Crystal & Symmetry & System & Theory & Calculated E_gap [eV] & experiment \\
\hline
AlGa2N3 & #156 & [0001] axis strained uniaxially by +3% & GLLB-SC & 3.46 & AlGa2N3 (alloy, P63mc): band gap 4.09 eV (film, photoluminescence peak) \\